When La2Pd5Zn4 [Fmmm] is calculated with r²SCAN, the atomic volume is 19 A^3/atom.
When Cs2Zn3I8 [Cm] is calculated with r²SCAN+rVV10, the atomic volume is 41 A^3/atom.
When NbVPt2 [P4/mmm] is calculated with r²SCAN, the atomic volume is 15 A^3/atom.
When ZrSe2IBr [P-1] is calculated with r²SCAN+rVV10, the atomic volume is 30 A^3/atom.
When LaPtAl2Si [I4mm] is calculated with r²SCAN, the atomic volume is 20 A^3/atom.
We ran r²SCAN+rVV10 on KNaMoS4 [P21/m] and found that its atomic volume is 26 A^3/atom.
When NdGa2Al2 [I4/mmm] is calculated with r²SCAN, the atomic volume is 20 A^3/atom.
We ran r²SCAN on Hf2GaGe3 [Amm2] and found that its atomic volume is 18 A^3/atom.
When Ag3FeF7 [Cm] is calculated with r²SCAN+U, the atomic volume is 14 A^3/atom.
When Ba4AsPO [Cmcm] is calculated with r²SCAN+rVV10, the atomic volume is 32 A^3/atom.
We ran r²SCAN+rVV10 on C2H2AgN7O4 [P2_12_12_1] and found that its atomic volume is 11 A^3/atom. Experimentally, it has a volume of 11.46 Å³/atom (173 K, diffraction).
When AgAuF4 [Fddd] is calculated with r²SCAN, the atomic volume is 15 A^3/atom. Experimentally, AgAuF4 (I4/mcm) has a volume of 15.12 Å³/atom (diffraction).
We ran r²SCAN on Li5AlCl8 [Cmmm] and found that its atomic volume is 19 A^3/atom.
We ran r²SCAN on VMnP [Pnma] and found that its atomic volume is 12 A^3/atom.
When SrPdN [P4_2/mmc] is calculated with r²SCAN, the atomic volume is 19 A^3/atom.
We ran r²SCAN+rVV10 on TlRuCl6 [C2/c] and found that its atomic volume is 26 A^3/atom.
We ran r²SCAN+U on KPbCr2F9 [Pnma] and found that its atomic volume is 14 A^3/atom. Experimentally, it has a volume of 14.23 Å³/atom (293 K, diffraction).
We ran r²SCAN+rVV10 on CdAl2Br8 [C2/m] and found that its atomic volume is 31 A^3/atom.
We ran r²SCAN+rVV10 on Tl5YCl8 [C2] and found that its atomic volume is 29 A^3/atom.
We ran r²SCAN on Ti3CuZn2 [P4/mmm] and found that its atomic volume is 15 A^3/atom.
When Na4BeP2 [R-3m] is calculated with r²SCAN, the atomic volume is 23 A^3/atom.
We ran r²SCAN+rVV10 on RbTlTcCl6 [P-31c] and found that its atomic volume is 30 A^3/atom.
When K2MnAuS4 [Fddd] is calculated with r²SCAN+rVV10, the atomic volume is 25 A^3/atom.
We ran r²SCAN on NaAuC2 [P4/mmm] and found that its atomic volume is 18 A^3/atom.